We ran DFT-PBEsol on CdSO4 (space group Cmcm, No. 63) (constrained to the CaSO4 lattice) and found that its theoretical VBM–CBM gap is 2.96 eV.
Measurements on unstrained LaAlO3 (R-3c) find a band gap of 5.6 eV (single crystal, optical measurement). When cubic perovskite LaAlO3 (under uniaxial strain of -2% in the [001] direction) is calculated with DFT-PBEsol, the theoretical VBM–CBM gap is 3.22 eV.